Q: What does GGA-PBEsol give for TaMo2VSi4 in Pmm2?
A: The theoretical band-gap energy is 0.00 eV.

When NiB (Cmcm) is measured, the band gap is 0 eV (metallic, no gap).
Q: What does rev-vdW-DF2 give for nickel monoboride in #141?
A: The theoretical band-gap energy is 0.00 eV.

Experimentally, AgAlO2 (R-3m) has a band gap of 3.2 eV (3-layer polytype, powder, diffuse reflectance).
Q: What does GW (G0W0@HSE06) give for delafossite silver aluminate in #166?
A: The theoretical band-gap energy is 3.27 eV.

Q: What does B1WC give for strontium lanthanum silver selenide (SrLaAgSe3) in #63?
A: The theoretical band-gap energy is 2.43 eV.

Measurements on unstrained GaTaO4 (P2/c) find a band gap of 4.61 eV (powder, diffuse reflectance).
Task: estimate the DD-RSH-CAM result for gallium tantalate in #65 (+1% uniaxial strain along [010]).
Answer: theoretical band-gap energy 4.61 eV

In experiments on GaN (hexagonal, P63mc) at ambient pressure, the band gap is 3.44 eV (298 K).
Q: What does HSE give for gallium nitride in #136 (at 12 GPa)?
A: The theoretical band-gap energy is 3.58 eV.

Q: What does GGA-PBEsol give for B3N2As in #156?
A: The theoretical band-gap energy is 0.00 eV.

Q: What does HSE give for MgYNO in #26 (on the lattice of MgLaNO)?
A: The theoretical band-gap energy is 2.63 eV.